Calculated properties

1. KHBr<sub>2</sub> (I4/mcm, No. 140): PBEsol Debye temperature (elastic) 168.5 K
2. Al<sub>5</sub>PAsSb<sub>3</sub> (R3m, No. 160), Ge<sub>Al</sub> defect (next to 3 P and 1 Sb), 1 out of 20: rMS-RPBEl (remark: doubtful: the moment doesn't fit the electron count, so bands are partly filled on this k-mesh) net μ<sub>spin</sub> per cell 0.556 Bohr magnetons, largest on-site spin moment 0.086 Bohr magnetons
3. In<sub>3</sub>Al<sub>2</sub>Ga<sub>2</sub>P<sub>2</sub>As<sub>5</sub> (Cm, No. 8): N12 ΔE<sub>f</sub> -0.27 eV per atom
4. Ba<sub>2</sub>ScTaO<sub>6</sub> (P4/mmm, No. 123), neutral Sc<sub>Ta</sub> defect, 40-atom supercell: HISS computed largest eigenvalue gap in the neighborhood of the Fermi level 4.510 eV, computed occupied-unoccupied gap 0.449 eV, net μ<sub>spin</sub> per cell 2 Bohr magnetons, largest on-site spin moment 0.250 Bohr magnetons; vs observed: undoped Ba2ScTaO6 (Fm-3m): band gap = 4.66 eV (powder, diffuse reflectance)
5. TiV2Mo (F-43m), (110) surface, 8.6 Å film: LDA workfunction 4.89 eV
6. Y<sub>3</sub>ScAl<sub>4</sub> (P4/mmm, No. 123), (110) face, 7.4 Å thick layer: HSE06 average DOS within approximately ±0.2 eV of the Fermi level 0.661 states/eV per atom
7. Cd<sub>6</sub>S<sub>5</sub>Se (P2/m, No. 10), P<sub>S</sub> defect (site 3 of 3), 1 out of 10: HSE06 (remark: doubtful: it includes the strain energy of another functional's geometry) substitution energy E<sub>sub</sub> 2.43 eV
8. Cu2MnGeS4 (Pmn21): r2SCAN-L computed largest eigenvalue gap in the neighborhood of the Fermi level 0.568 eV, computed occupied-unoccupied gap 0.568 eV; vs observed: band gap = 2.21 eV
9. TiCo2Si, (110) film, about 8 Å thick, with Rh for the outermost Co: SOGGA spin polarization P close to the Fermi level 11.60 %
10. Nb<sub>2</sub>Ru<sub>3</sub>Al (P4/mmm, No. 123), neutral Nb<sub>Ru</sub> defect (8-fold site), 24-atom supercell: r2SCAN average DOS within approximately ±0.4 eV of the Fermi level 0.450 states/eV per atom
11. C15 Laves phase TaV<sub>2</sub>, Pb<sub>Ta</sub> defect, 1 out of 8: N12 substitution energy E<sub>sub</sub> 1.64 eV
12. BaAuZn<sub>2</sub>Ge (I4mm, No. 107), Ag<sub>Au</sub> defect, 1 out of 5: BEEF-vdW substitution energy E<sub>sub</sub> 0.75 eV
13. Ca<sub>5</sub>VO<sub>6</sub> (C2/m, No. 12), neutral v<sub>O</sub> defect (site 2 of 2), 36-atom supercell, referenced to the pure elements: r2SCAN+D3(BJ) (remark: not the ground state; doubtful: it includes the strain energy of another functional's geometry) E<sub>form</sub> 7.04 eV
14. Fe<sub>4</sub>Ni<sub>5</sub> (I4/mmm, No. 139), (100) face, 3.8 Å thick layer: PBEsol average DOS within approximately ±0.2 eV of the Fermi level 1.172 states/eV per atom, spin polarization P close to the Fermi level -63.17 %, largest on-site spin moment 2.910 Bohr magnetons
15. In2PAs (P3m1), Te substituting for P (site 3 of 4), 1 in 12: HSE06 (remark: doubtful: it includes the strain energy of another functional's geometry) substitution energy E<sub>sub</sub> 0.76 eV
16. GeHfO<sub>3</sub> (R3m, No. 160), Ag<sub>Ge</sub> defect, 1 out of 7: HSE06 computed largest eigenvalue gap in the neighborhood of the Fermi level 3.810 eV, computed occupied-unoccupied gap 0.000 eV, net μ<sub>spin</sub> per cell 1 Bohr magnetons, largest on-site spin moment 0.066 Bohr magnetons